Simulation summary

At the LDA level, HfSSe (P3m1) shows a calculated direct gap Eg,dir of 1.400 eV.
At the PBE level, PbZrO3 (Pnma) shows a calculated direct gap Eg,dir of 2.705 eV.
At the HSEsol level, α-PbO2-type SnO2 (Pbcn) shows a calculated direct gap Eg,dir of 2.946 eV. As measured, SnO2 (Pbcn) has a band gap of 3.74 eV (film, optical transmission).
According to HSE03, half-Heusler TaFeSb (F-43m) has a calculated direct gap Eg,dir of 2.190 eV.